Calculated properties

Calculations on Heusler ScCu2In (space group Fm-3m) (+2% biaxial strain in the (001) plane, other dimensions held) with PBEsol (remark: without LO-TO splitting) yield a highest optical phonon frequency at Γ of 224 cm-1.

Calculations on CdAuSn (space group #216) (lattice parameters set to AgAuSn values) with HSE06 (remark: without LO-TO splitting) yield a highest optical phonon frequency at Γ of 135 cm-1.

With HSE06, we obtain for MgZrNi₂ (space group #225) (shear strain of +2.25% between the [001] and [110] directions) (remark: without LO-TO splitting) a highest optical phonon frequency at Γ of 302 cm-1.

Calculations on Sb₂Al₃N₅ (space group #119) (external pressure of 3 GPa) with MACE-MPA-0 (machine-learned potential) (remark: without LO-TO splitting) yield a highest optical phonon frequency at Γ of 704 cm-1.

Calculations on MgWSe₄ (space group #15) with rVV10 (remark: without LO-TO splitting) yield a highest optical phonon frequency at Γ of 285 cm-1.

With r²SCAN+D3(BJ)-ATM, we obtain for Ba₂CdWO₆ (space group #87) (external pressure of 6 GPa) (remark: without LO-TO splitting) a highest optical phonon frequency at Γ of 871 cm-1. In the lab, Ba2CdWO6 (Fm-3m) at ambient pressure shows a highest zone-centre phonon of 845 cm⁻¹ (powder, Raman).

With r²SCAN, we obtain for In₃SbSe₂ (space group #139) (+0.8% uniaxial strain parallel to [110]) (remark: without LO-TO splitting) a highest optical phonon frequency at Γ of 154 cm-1.

Calculations on SnTaGe₂ (space group #156) with PBEsol (remark: without LO-TO splitting) yield a highest optical phonon frequency at Γ of 293 cm-1.

With PBEsol, we obtain for CsHgBiBr₃Cl₃ (space group #1) (remark: doubtful: it relaxed to a cell whose proportions differ from the given one's by over 8%; without LO-TO splitting) a highest optical phonon frequency at Γ of 232 cm-1.

Calculations on α-NiS (space group P63/mmc) with HSEsol (remark: without LO-TO splitting) yield a highest optical phonon frequency at Γ of 295 cm-1. As measured, NiS (R3m) has a highest zone-centre phonon of 370 cm⁻¹ (Raman).

Calculations on BaBe₂PAs (space group #107) with r²SCAN (remark: without LO-TO splitting) yield a highest optical phonon frequency at Γ of 547 cm-1.

Calculations on RbCa₂BO₃Br₂ (space group #155) with PBEsol (remark: without LO-TO splitting) yield a highest optical phonon frequency at Γ of 1218 cm-1.